Simulation summary

Calculations on AgAuZn2 in Fm-3m with derived from VASP (r²SCAN) and from the RPA on the volume (on r²SCAN's orbitals) yield a relative contraction on going to the RPA of -0.1 %.
With diffusion Monte Carlo on cohesion (with LDA's fixed nodes), we obtain for Ca(SH)2 in P-3m1 a cohesive energy E_coh from diffusion quantum Monte Carlo of 3.55 eV per atom.
With r²SCAN+U, we obtain for triclinic V₄O₇F₅ in P1, triclinic a magnetic moment of 0.00 μ_B/atom.
With DFT (r2SCAN), we obtain for hexagonal W₂Mn₃Si in P6₃/mmc, hexagonal an elastic shear modulus of 158 GPa and a Young's modulus of elasticity of 391 GPa.
Calculations on bismutocolumbite (BiNbO₄) with DFT (r2SCAN) yield an average volume per atom of 14.0 Å³ per atom. In the lab, it shows a volume of 13.83 Å³/atom (diffraction).
Calculations on orthorhombic Ca₃Ru₂O₇ in Cmc2₁, orthorhombic with PBEsol+DMFT at 600 K, paramagnetic yield a mass enhancement m*/m from DFT+DMFT of 3.51, a DMFT Sommerfeld coefficient C_el/T per formula unit of 116.2 mJ/(mol K²), a largest equal-time local moment along one axis in DMFT of 1.96 μB, a largest long-lived local moment along one axis in paramagnetic DMFT of 1.46 μB and a DMFT gap in the paramagnetic phase of 0.0 eV.
With DFT (r2SCAN), we obtain for monoclinic GdNi₂B₂(1 1 0) surface in C2/c, monoclinic a WF of 2.61 eV.
Calculations on hexagonal Mn₃Ge in P6₃/mmc, hexagonal with DFT (r2SCAN) yield a largest atomic magnetic moment of 3.67 μB, a magnetization of 0.56 T, an absolute value of the spin polarization at E_F of 27 % and an energy of the lowest non-ferromagnetic order relative to the ferromagnetic state of -88 meV per magnetic atom. Experiment gives it an ordered moment of 2 μB (hexagonal, for Mn, neutron diffraction). Experiment gives Mn3Ge (D0_22, I4/mmm) a saturation magnetisation of 0.09 T (298 K).
With DFT (r2SCAN), we obtain for monoclinic Ca₂Al₇ in C2/m, monoclinic a ΔE_f of -0.18 eV per atom.
Calculations on monoclinic Mn₃Ga₂O₈ in C2/m, monoclinic with DFT (r2SCAN) yield a bulk modulus B_0 of 134 GPa.
With DFT (r2SCAN), we obtain for monoclinic Fe₃Ir₂(1 1 2̄) surface in C2/m, monoclinic a WF of 5.08 eV.
Calculations on orthorhombic MgSiN₂ in Pna2₁, orthorhombic with hybrid DFT (HSE06) yield a calculated smallest direct gap of 6.02 eV. As measured, MgSiN2 (Pna21) has a smallest direct gap of 6.35 eV (film, optical transmittance).
With DFT (r2SCAN), we obtain for orthorhombic Ca₂SbH in Cmcm, orthorhombic a D_calc of 3.50 g/cc, a formation energy with respect to competing phases of 22 meV per atom and a cohesive energy of the solid of 3.31 eV per atom.
With r²SCAN+rVV10, we obtain for cyclodecasulfur (S) in C2/c a D_calc of 2.10 g/cc, a formation energy with respect to competing phases of 27 meV per atom and a cohesive energy of the solid of 3.05 eV per atom. Measurements on S (Fddd) find a cohesive energy of 2.85 eV per atom (0 K). Measurements on S (rhombic α, Fddd) find a density of 2.07 g/cm³ (293 K).
With r²SCAN+rVV10, we obtain for trigonal MgZnSeS in P3m1, trigonal an elastic shear modulus of 23 GPa and a Young's modulus of elasticity of 61 GPa.
With r²SCAN+U, we obtain for monoclinic SrCo₂O₄ in P2₁/m, monoclinic an average volume per atom of 11.1 Å³ per atom.
With DFT (r2SCAN), we obtain for orthorhombic La₂TiN₃ in Immm, orthorhombic a magnetic moment of 0.00 μ_B/atom.
With DFT (r2SCAN), we obtain for the (100) surface of BaLa2O4 in Fd-3m (another cut) (remark: may be polar) a surface energy per unit area of 1.04 J/m².
With HSE06+D3, we obtain for triclinic C₁₄H₁₂N₄S₂F₂ in P1̄, triclinic a ΔE_f of -0.13 eV per atom.
Calculations on Sm2Ru3Ge5 in Ibam with r²SCAN+rVV10 yield a bulk modulus B_0 of 152 GPa.
Calculations on Sr3Fe2O5Br2 in I4/mmm with HSE06+D3 yield an average volume per atom of 16.0 Å³ per atom. Experiment gives it a volume of 16.56 Å³/atom (diffraction).
With DFT (r2SCAN), we obtain for monoclinic GaAl₂P₃ in Cc, monoclinic a ΔE_f of -0.67 eV per atom.
With r²SCAN+rVV10, we obtain for trigonal Mo₂SeS₃(0001) surface in P3m1, trigonal a surface energy per unit area of 0.20 J/m².
With DFT (r2SCAN), we obtain for the (311) surface of Fe6Ga2B in Fm-3m a surface energy per unit area of 1.80 J/m².
Calculations on cubic TiPdGe in F4̄3m, cubic with hybrid DFT (HSE06) yield a calculated smallest direct gap of 2.00 eV and a calculated band gap with SOC of 0.95 eV.
Calculations on the (0 2 1) facet of cohenite (Fe₃C) with DFT (r2SCAN) yield a WF of 4.49 eV.
Calculations on Li2VF5 in C2/c with r²SCAN+U yield a max. AM spin splitting of 0.06 eV, an average altermagnetic spin splitting of 0.011 eV and an altermagnetic (AM) stabilisation energy ΔE = min(E_non-AM) − min(E_AM) of 0.0 meV per magnetic atom.
Calculations on Ge3Te4 in R-3m with r²SCAN+rVV10 yield an average volume per atom of 27.2 Å³ per atom.
Calculations on orthorhombic NaGdTi₂O₆ in Pmn2₁, orthorhombic with r²SCAN+DMFT at 600 K, paramagnetic yield a largest equal-time local moment along one axis in DMFT of 1.14 μB and a largest long-lived local moment along one axis in paramagnetic DMFT of 0.00 μB.
With DFT (r2SCAN), we obtain for monoclinic MgPdAu₄ in C2/m, monoclinic a ΔE_f of -0.33 eV per atom.
With DFT (r2SCAN), we obtain for La15Ni8O32 in Cm (remark: the magnetic order is undecided) a magnetic moment of 0.16 μ_B/atom.
Calculations on monoclinic CaPd₃P₂(3 1 1) surface in C2/m, monoclinic with DFT (r2SCAN) yield a WF of 4.40 eV.